hexagonal Pt₂SbAs (P6̄m2)
functional: SevenNet-0 (machine-learned potential)
atomic volume: 19.9 Å3/atom

orthorhombic Mo₃WS₈ (Imm2), biaxial ε∥ = +2%, (010) plane
functional: GFN1-xTB (tight binding)
calculated minimum vertical band gap: 1.244 eV

monoclinic MnCdS₂ (C2/m), biaxial ε∥ = +1%, (001) plane
functional: GGA-PBE
first-shell Cd bond distance (max.): 2.767 angstrom
perpendicular strain ε⊥ along the (001) normal: -0.744 %

wurtzite GaAs (P63mc)
functional: GGA-PBEsol
ρ: 5.218 g/cc
average distance from each atom to its closest neighbor: 2.461 angstrom
a-axis lattice constant: 4.010 angstrom
unit-cell parameter c: 6.609 angstrom
closest interatomic contact involving gallium: 2.461 angstrom
lab value: a = 3.989, c = 6.564 Å (powder); GaAs (F-43m): density 5.34 g/cm³ (single crystal)

trigonal GaIn₃TeSe₃ (P3m1), external pressure of 0.5 GPa
functional: PBE+D3(BJ)
remark: without LO-TO splitting
highest optical phonon frequency at Γ: 250 cm-1

tetragonal FePt₂Co (I4̄m2)
functional: EAM (force field)
remark: without LO-TO splitting
highest optical phonon frequency at Γ: 230 cm-1

monoclinic MnSb₂VO₆ (C2/c)
functional: r²SCAN
largest local magnetic moment (spin contribution): 4.460 μ_B

orthorhombic CuSeS (Pca2₁)
functional: GGA-PBE
first-shell Se bond distance (max.): 2.211 angstrom